Computed values

Q: What does DFT (r2SCAN) give for orthorhombic Lu<sub>3</sub>MnO<sub>6</sub> (Cmc2<sub>1</sub>)?
A: The net magnetization is 0.00 μ_B/atom.

Task: estimate the HSE06@PBE result for NaC (I41/acd).
Answer: theoretical band gap 4.59 eV

Q: What does DFT (PBEsol) give for rhombohedral NaAuC<sub>2</sub>N<sub>2</sub> (R-3)?
A: The atomic volume is 17.0 A^3/atom.

Task: estimate the MS2 result for rhombohedral BiScSeTe<sub>2</sub> (R3m).
Answer: m<sub>e</sub>* 0.53 m0

Task: estimate the MACE-MPA-0 (machine-learned potential) result for antifluorite magnesium stannide (Fm-3m) (remark: without LO-TO splitting).
Answer: highest optical phonon frequency at Γ 199 cm-1
Experimentally, it has a highest zone-centre phonon of 221 cm⁻¹ (antifluorite, ceramic, 300 K, Raman spectroscopy).

Task: estimate the DFT (PBEsol) result for Ta2O5 (C2/m) (-1.6% uniaxial strain along [010]).
Answer: cell parameter a 8.704 Å, unit cell dimension b 6.618 Å, lattice constant c 5.983 Å, density ρ 5.762 g cm⁻³, nearest-neighbor distance averaged over all atoms 1.879 Å and shortest O nearest-neighbour distance 1.861 Å
As measured, unstrained Ta2O5 (rhombic) has a density of 8.2 g/cm³.

Task: estimate the PET-MAD-S 1.6 (machine-learned potential) result for rhombohedral Al<sub>2</sub>NP (R3m) ([1-100] axis strained by +2%, remaining dimensions unchanged) (remark: without LO-TO splitting).
Answer: highest optical phonon frequency at Γ 667 cm-1

Q: What does DFT (PBE) give for a sheet of SnSb2Te4 (-1.2% biaxial strain in its plane)?
A: The nearest-neighbor distance averaged over all atoms is 3.066 Å, the out-of-plane distance between the outermost atoms is 11.26 Å, the shortest Sn nearest-neighbour distance is 3.152 Å and the largest Sn–ligand distance in the first coordination shell is 3.152 Å.

Task: estimate the DFT (PBE) result for orthorhombic HfMoNbN<sub>3</sub> (Imm2) (remark: doubtful: the average over energy may be far from the value at the Fermi level itself, and can even change the other way).
Answer: density of electronic states g(E) within roughly 0.2 eV on either side of the Fermi level 0.326 states/eV per atom

Task: estimate the DFT-LDA result for cubic cobalt (Co) (Fm-3m) (remark: doubtful).
Answer: density of electronic states g(E) within roughly 0.2 eV on either side of the Fermi level 1.110 states/eV per atom, spin polarization near E<sub>F</sub> -70.62 %, modulus of rigidity (Hill average) 132.0 GPa, isotropic Young's modulus in the Voigt–Reuss–Hill (VRH) scheme 343.0 GPa, elastic stiffness c11 390.6 GPa and elastic stiffness c12 232.0 GPa
As measured, it has a Young's modulus of 199.7 GPa (β (fcc), 298 K), a C11 of 225 GPa (298 K) and a C12 of 160 GPa (298 K). As measured, Co (P63/mmc) has a shear modulus of 76.3 GPa.

Task: estimate the rigid-ion Morse (force field) result for GeSi2O6 (C2) (-2% uniaxial strain along [100]).
Answer: atomic volume 13.6 A^3/atom

Q: What does PW91 give for tetragonal Ca<sub>2</sub>Pb<sub>3</sub>Ge<sub>3</sub> (P-4m2)?
A: The density of electronic states g(E) within roughly 0.2 eV on either side of the Fermi level is 0.357 states/eV per atom.

Task: estimate the DFT (PBE) result for monoclinic InAl<sub>3</sub>N<sub>4</sub> (Pm) (constrained to the InGa<sub>3</sub>N<sub>4</sub> lattice).
Answer: lowest zone-center optical phonon frequency (negative if imaginary) 135.1 cm-1, average high-frequency dielectric constant 5.569 and n<sub>avg</sub> (long-wavelength limit, mean over directions) 2.360

Q: What does HSEsol give for cinnabar-type mercury selenide ((0001) in-plane biaxial strain of +2.25%, no out-of-plane cell relaxation)?
A: The theoretical band gap is 1.31 eV.
Experimentally, unstrained HgSe (F-43m) has a band gap of 0.0 eV (zero-gap material).

Q: What does HSE03 give for MgV2O6 (C2/m) (at 2 GPa)?
A: The theoretical minimum direct band gap is 3.627 eV.

Q: What does WC give for a free-standing 2D crystal of SnSSe (constrained to the WSSe lattice) (remark: doubtful)?
A: The E<sub>vac</sub> − E<sub>F</sub> is 5.41 eV.

Task: estimate the PBE+D3(BJ) result for cubic arsenic (As) (Pm-3m).
Answer: density of electronic states g(E) within roughly 0.4 eV on either side of the Fermi level 0.417 states/eV per atom

Task: estimate the DFT (r2SCAN) result for tetragonal GeZrO<sub>4</sub> (P-4m2) (remark: doubtful).
Answer: reciprocal of the direction-averaged inverse hole effective mass 1.532 m0

Task: estimate the DFT (PBEsol) result for rhombohedral Li<sub>2</sub>BiNbO<sub>6</sub> (R-3).
Answer: enthalpy of formation -1.92 eV atom⁻¹

Q: What does DFT (PBEsol) give for hexagonal Ti<sub>4</sub>CoAlN<sub>2</sub> (P-6m2) (pressure: 1.5 GPa)?
A: The density of electronic states g(E) within roughly 0.2 eV on either side of the Fermi level is 0.718 states/eV per atom.

Task: estimate the PBE0@PBE result for trigonal CdZnS<sub>2</sub> (P3m1).
Answer: theoretical band gap 2.91 eV

Task: estimate the DFT-LDA result for trigonal BaAlSiH (P3m1) ((0001)-plane biaxial strain: -1%).
Answer: reciprocal of the direction-averaged inverse hole effective mass 0.516 m0, ΔE vs. the undeformed cell 1.940 meV per atom and average in-plane stress (σ<sub>xx</sub> + σ<sub>yy</sub>)/2 (tensile > 0) -1.593 GPa

Task: estimate the GFN1-xTB (tight binding) result for Nb2S3Se (P-6m2) (P3m1 order with 15% unlike pairs).
Answer: density of electronic states g(E) within roughly 0.4 eV on either side of the Fermi level 1.023 states/eV per atom and energy relative to the P3m1 ordering with 20% unlike pairs -16.25 meV per atom

Task: estimate the EAM (force field) result for tetragonal Fe<sub>5</sub>Co<sub>4</sub>Pd (P4/mmm) ((001)-plane biaxial strain: +1%) (remark: doubtful: it relaxed to a cell whose proportions differ from the given one's by over 8%).
Answer: ΔE vs. the undeformed cell 0.812 meV per atom and average in-plane stress (σ<sub>xx</sub> + σ<sub>yy</sub>)/2 (tensile > 0) 1.184 GPa